Compound; Space group; Case; Method; Remark; Result; measured
AgCuO2; P21/c; -; DFT (r2SCAN); -; bulk modulus B 101 GPa; AgCuO2 (C2/m): bulk modulus 118.2 GPa (high-pressure X-ray powder diffraction to 36 GPa)
Ta3Be2GaC; Fd-3m; -; DFT (r2SCAN); -; room-temperature resistivity 137 uOhm cm; -
Sr2PaP3; C2/c; -; r2SCAN+rVV10; without LO-TO splitting; highest phonon wavenumber at q = 0 (without LO–TO splitting) 310 1/cm; -
YRhC; P42/mmc; -; DFT (r2SCAN); -; magnetization M 0.0 μB/atom; -
BaThO3; Pnma; (010) surface; DFT (r2SCAN); -; surface energy per unit area 1.0 J/m^2; -
GeTe2; P-3m1; wavelength: 1240, thickness: 10; r2SCAN, for the best-conducting or the mean polarisation; -; lowest plasmon energy ħω_p (highest-conductivity or averaged polarization) 6.01 eV; -
rutile hafnium(IV) oxide; -; temperature: 300, grain: 20; DFT (r2SCAN); -; "largest principal value of the r2SCAN BTE lattice thermal conductivity tensor at 300 K 34.48 W/(m K); κL (avg., isotopically pure, 300 K, r2SCAN-BTE) 26.55 W/(m K); four-phonon contribution to the total scattering rate of heat-carrying phonons at 300 K (BTE, r2SCAN) 5.0 %; phonon mean-free-path at a normalised accumulated thermal conductivity of 0.5 at 300 K (Peierls–Boltzmann equation, r²SCAN) 54.9 nm; BTE-calculated LTC along the a axis at 300 K using r2SCAN 22.36 W/(m K); BTE-calculated b-direction phonon thermal conductivity κph at 300 K in r2SCAN 22.36 W/(m K)"; HfO2 (phase not stated): thermal conductivity 1.7 W/(m K)
Be3MnSe4; I-42m; -; DFT (r2SCAN); -; "maximum local magnetic moment 4.23 μ_B; μ0M 0.00 T; lowest energy among non-FM spin configurations, referenced to FM -8 meV per magnetic atom"; -
AgAuGaAlTe4; I-4; temperature: 600, bands: hse06, carriers: holes, doping: 19; AMSET without the carriers' screening of phonons (r2SCAN's bands fitted to HSE06's, with spin-orbit coupling); -; "S (AMSET, p = 10¹⁹ cm⁻³, T = 600 K) 329 uV/K; p-type PF_max (AMSET, 600 K) 15.4 μW/(cm K²); maximum p-type power factor along the best axis at 600 K from AMSET 15.6 μW/(cm K²); AMSET p-type PF_best/PF_worst at 600 K and the optimal doping for the best axis 1.0; dimensionless figure of merit at 600 K, optimized over hole concentration, for an assumed phonon thermal conductivity 0.53"; -
fluorite-type barium dibromide; -; -; DFT (r2SCAN); -; magnetization M 0.0 μB/atom; -
InSi2P; P21; -; r2SCAN+rVV10; -; formation energy -0.1 eV/atom; -
RbPtIr2O6; Cmmm; -; DFT (r2SCAN); -; volume per atom 12 Å^3/atom; -
Li8(NO3)6(O2); P21/c; -; r2SCAN+rVV10; -; volume per atom 9 Å^3/atom; -
Ca3Cu2Zn2Sb4; P-3m1; -; DFT (r2SCAN); -; magnetization M 0.0 μB/atom; -
LuYCo4; F-43m; -; DFT (r2SCAN); -; volume per atom 15 Å^3/atom; -
InSbS3; Pnma; -; r2SCAN+rVV10; -; magnetization M 0.0 μB/atom; -